Calculated properties

We ran HSE06 on O₇P₂Zr in Pnnm and found that its volume is 15.6 Å³/atom. In the lab, O7P2Zr (Pbca) shows a volume of 14.01 Å³/atom (diffraction). We ran r2SCAN on the (210) surface of ZrZn in Pm-3m and found that its work function is 3.91 eV.